With PBEsol, we obtain for In₄SiO₈ (space group C2/m, no. 12) an energy of formation of -1.77 eV/atom.
Calculations on Zn2SSe (space group P3m1) (+1.6% biaxial strain in the (0001) plane, other dimensions held) with LAK yield a theoretical smallest direct gap of 2.413 eV.
Calculations on cubic perovskite RuCaO₃ with r²SCAN (remark: not the ground state) yield a density of states within about 0.2 eV of the Fermi level of 0.223 states/eV per atom, a spin polarisation near the Fermi level of -66.34 % and a largest spin moment on one atom of 1.505 μB.
Calculations on Zn2PbTe3 (space group P3m1) with LDA yield a hole mass (harmonic mean over directions) of 0.363 m_e.
Calculations on Nb₂LiNaSe₆ (space group R32, no. 155) (at 1.5 GPa) with PBE yield a lattice constant a of 6.891 Å, a lattice constant c of 16.83 Å, a density of 4.964 g/cm³, a mean distance to the nearest neighbour of 2.560 Å, a shortest distance from Se to its first shell of neighbours of 2.528 Å and a longest distance from Se to its first shell of neighbours of 2.787 Å.
With SCAN, we obtain for Ni6Al2BiSb (space group Pmm2) a density of states within about 0.2 eV of the Fermi level of 0.518 states/eV per atom.
With GW (G₀W₀@PBE), we obtain for SrAs₂O₆ (space group P3̄1m, no. 162) a theoretical smallest direct gap of 6.494 eV.
In experiments on RbMnF3 (Pm-3m), the shear modulus is 34 GPa (cubic perovskite), the C11 is 117.4 GPa (300 K, continuous-wave ultrasonic transmission), the C12 is 42.1 GPa (single crystal, 298 K, adiabatic) and the C44 is 31.9 GPa (at 300 K, by continuous-wave ultrasonic transmission). With PBE, we obtain for perovskite RbMnF3 (space group Pm-3m) (remark: not the ground state) a shear modulus (Hill average) of 27.64 GPa, a Young's modulus (Hill average) of 72.04 GPa, an elastic constant C11 of 99.76 GPa, an elastic constant C12 of 41.56 GPa, an elastic constant C44 of 26.71 GPa and a largest spin moment on one atom of 4.228 μB.
Measurements on unstrained C (diamond, Fd-3m) find an electron mass of 0.386 m_e (single crystal, conductivity, time-resolved cyclotron resonance). With PBE, we obtain for lonsdaleite (C) (-1% biaxial strain in the (0001) plane) a mean electron mass of 0.38 m_e.
Calculations on NiIrPt₂Ge₄ (space group Pm, no. 6) (at 1.5 GPa) with PBE yield a density of states within about 0.2 eV of the Fermi level of 0.319 states/eV per atom.
Calculations on Zn₈S₅Se₃ (space group P3m1, no. 156) with PBEsol yield a lattice constant a of 3.859 Å, a lattice constant c of 25.26 Å, a density of 4.690 g/cm³ and a mean distance to the nearest neighbour of 2.345 Å.
Calculations on cubic perovskite HfPbO₃ with LDA yield a mean electron mass of 0.26 m_e.
With SCAN, we obtain for Pt₆Mo₂W (space group C2/m, no. 12) (-1.6% uniaxial strain along [001]) a density of states within about 0.2 eV of the Fermi level of 0.520 states/eV per atom.
Calculations on V₅HfCN₅ (space group P3m1, no. 156) with MACE-MPA-0 (machine-learned potential) yield a bulk modulus of 274 GPa.
With RPBE, we obtain for RuLaSi₃ (space group I4mm, no. 107) a density of states within about 0.2 eV of the Fermi level of 0.389 states/eV per atom.
Calculations on NaKF₂ (space group R3̄m, no. 166) (+4.5% shear strain between [11-20] and [0001]) with HSE06@PBE yield a theoretical band gap of 8.34 eV.